In₂PAs (#115); PBE (remark: doubtful: the k-mesh, or the interpolation on it, may be too coarse); longitudinal sound velocity vl (polycrystalline) 4.136 km/s; shear sound speed (polycrystalline) 2.175 km/s; θD from elastic constants 238.3 K
MoGeSi (I4mm), +1% biaxial strain in the (001) plane; PBEsol; lattice constant a 3.278 Å; length of lattice vector c 7.980 Å; ρ 7.616 g/cc; average nearest-neighbor distance 2.618 Å; shortest Si nearest-neighbour distance 2.606 Å; largest Si–ligand distance in the first coordination shell 2.722 Å
Ti₂ZrSnO₈ (#82), uniaxial [001] strain of -1.2%; PBEsol; V/N 10.6 Å³/atom
MoP (P-6m2), -1.6% uniaxial strain along [0001]; SevenNet-0 (machine-learned potential); V/N 14.6 Å³/atom; vs measured: unstrained MoP (P-6m2): volume = 14.35 Å³/atom (diffraction)
V₂GeSn (#156); WC (remark: doubtful: it includes the strain energy of another functional's geometry); formation energy per atom 0.56 eV/atom
ZrPdTe₂S₂ (#10), at the lattice parameters of PtPdTe₂S₂; rev-vdW-DF2; calculated band-gap energy 0.00 eV
C (carbon), 2D slab; SCAN (remark: doubtful); vacuum work function 4.23 eV
InN (indium mononitride) (#194); r²SCAN; K0 173 GPa; vs measured: InN (wurtzite, P63mc): bulk modulus = 125.5 GPa (X-ray diffraction)
Al₂B₄N₅P (#156); PBE+D3(BJ); lattice constant a 2.566 Å; length of lattice vector c 21.70 Å; ρ 2.660 g/cc; average nearest-neighbor distance 1.678 Å
Sr₂RuTiO₆ (#123), ε_biax = -0.8% in the (001) plane; PBE (remark: doubtful); net magnetization 0.07 μB/atom
Sn₅SeTe₄ (#166), ε_biax = +0.5% in the (0001) plane; PBEsol; relative change in the (0001) interplanar spacing -0.512 %
ZrAg (#123); optB88-vdW (remark: doubtful: it includes the strain energy of another functional's geometry); ΔE relative to P4/nmm 88.52 meV/atom